Simulation summary

rhombohedral InScN2 in R-3m, No. 166, +1% equibiaxial strain in (11-20) | PET-OMat-S (machine-learned potential) | volume 12.5 Å³ per atom
1T-PtSe2 in P-3m1, +1.2% biaxial strain in the (0001) plane | PBE+D3(BJ) | lattice constant a 3.817 Å | lattice constant c 4.729 Å | density 9.825 g/cm³ | mean distance to the nearest neighbour 2.537 Å | shortest distance from Pt to its first shell of neighbours 2.537 Å | longest distance from Pt to its first shell of neighbours 2.537 Å [expt.: unstrained PtSe2 (CdI2 type, P-3m1): a = 3.732, c = 5.072 Å; unstrained PtSe2 (P-3m1): density 9.53 g/cm³]
orthorhombic PdNi2Co in Cmmm, No. 65 | EAM (force field) | lowest optical phonon at the zone centre (negative if imaginary) 90.33 cm⁻¹
tetragonal NbHfO4 in P-4m2, No. 115 | DFT-r2SCAN | density of states within about 0.2 eV of the Fermi level 0.664 states/eV per atom
orthorhombic WIrO5 in Amm2, No. 38, +0.8% equibiaxial strain in (001) | DFT-PBEsol | volume 13.2 Å³ per atom
rhombohedral AlCuAsCl in R3m, No. 160 | DFT-r2SCAN (remark: doubtful: it includes the strain energy of another functional's geometry) | energy of formation -0.57 eV per atom
tetrataenite (FeNi), uniaxial strain ε = +2% along [001] | DFT-PBEsol | lowest optical phonon at the zone centre (negative if imaginary) 204.6 cm⁻¹
Al3NO3 in R-3m | DFT-r2SCAN | calculated band gap 4.93 eV
BaPbTi2O6 in Pmm2 | SevenNet-l3i5 (machine-learned potential) (remark: doubtful: it relaxed to a cell whose proportions differ from the given one's by over 8%) | energy of formation -2.70 eV per atom
cubic ScGe2TaS6 in Fm-3m, No. 225 | PET-OMat-S (machine-learned potential) (remark: without LO-TO splitting) | top optical phonon 479 cm⁻¹
tetragonal TiSe2 in P42/nmc, No. 137 | PET-OMAD-S (machine-learned potential) | energy of formation -0.78 eV per atom
monoclinic Pd2Co2Si3Ge in Pm, No. 6 | DFT (LDA) (remark: doubtful: it includes the strain energy of another functional's geometry) | energy of formation -0.50 eV per atom
HP3-SiS2, +1.6% equibiaxial strain in (001) | PET-OMAD-S (machine-learned potential) (remark: without LO-TO splitting) | top optical phonon 539 cm⁻¹ [expt.: unstrained SiS2 (bulk chain structure of edge-sharing tetrahedra, Ibam): highest zone-centre phonon 630 cm⁻¹ (Raman)]
rhombohedral Pt2Si3C3Sn2 in R3m, No. 160 | rev-vdW-DF2 | density of states within about 0.2 eV of the Fermi level 0.214 states/eV per atom
cubic HGaO2 in Pa-3, No. 205 | DFT-r2SCAN (remark: doubtful: it includes the strain energy of another functional's geometry) | energy of formation -1.62 eV per atom [expt.: HGaO2 (Pnma): formation enthalpy -705.1 kJ/mol (powder, from solubility measurements and heat-capacity entropy)]
tetragonal Ru5Nb2Ta2Ti in P4/mmm, No. 123 | PET-MAD-S 1.6 (machine-learned potential) | shear modulus (Hill average) 50.91 GPa | Young's modulus (Hill average) 139.6 GPa | elastic constant C11 238.3 GPa | elastic constant C12 147.4 GPa | elastic constant C13 160.5 GPa | elastic constant C33 209.2 GPa
zinc blende BP in F-43m, No. 216, (001)-plane biaxial strain: +2.25%, cell clamped out of plane | PET-OMat-S (machine-learned potential) | lowest optical phonon at the zone centre (negative if imaginary) 765.2 cm⁻¹
tetragonal Bi4MnHfCa2 in P-4m2, No. 115, +0.75% equibiaxial strain in (001) | DFT-PBEsol | net moment 0.37 μB per atom
cubic RuZrPb2O6 in Fm-3m, No. 225, at 8 GPa | DFT-r2SCAN | density of states within about 0.2 eV of the Fermi level 0.267 states/eV per atom | spin polarisation near the Fermi level -100 % | largest spin moment on one atom 1.094 μB
rhombohedral AlCoO3 in R-3, No. 148, at 6 GPa | AM05 (remark: doubtful) | hole mass (harmonic mean over directions) 3.944 m_e
Bi6SSe2Te6, two-dimensional crystal | DFT-HSE06 | calculated smallest direct gap 1.719 eV
1T-HfS2 in P-3m1 | GW (G₀W₀@LDA) | calculated smallest direct gap 2.869 eV
tetragonal Zr3HfO8 in P-4m2, No. 115 | GW (G₀W₀@PBEsol) | calculated band gap 5.75 eV
hexagonal MoSeTe in P-6m2, No. 187 | DFT-r2SCAN | hole mass (harmonic mean over directions) 0.987 m_e
anatase-type SnO2 in I41/amd | DFT-r2SCAN | volume 13.6 Å³ per atom [expt.: SnO2 (P42/mnm): volume 11.97 Å³/atom (diffraction)]
tetragonal CrZr10Sb5 in I422, No. 97, uniaxial strain ε = +2% along [110] | DFT-PBE | density of states within about 0.4 eV of the Fermi level 0.840 states/eV per atom
tetragonal Ti2ZrPb3O9 in P4mm, No. 99 | DFT-PBE | mean electron mass 0.99 electron masses
rock salt GaN in Fm-3m, No. 225 | DFT-PBE | energy relative to the wurtzite structure 479.3 meV/atom
monoclinic Sn3GeSi2N8 in Pm, No. 6, (010)-plane biaxial strain: +1.6%, cell clamped out of plane | PBE+D3(BJ) | calculated band gap 0.84 eV
tetragonal NbP in I41md, No. 109 | DFT-PBEsol (remark: without LO-TO splitting) | top optical phonon 391 cm⁻¹ [expt.: highest zone-centre phonon 391 cm⁻¹ (single crystal, Raman at room temperature)]
TiTaN2O in Fmmm | DFT-PBE | net moment 0.20 μB per atom
orthorhombic PbSc2MgO6 in Imm2, No. 44 | LAK (remark: doubtful: it includes the strain energy of another functional's geometry) | energy of formation -2.74 eV per atom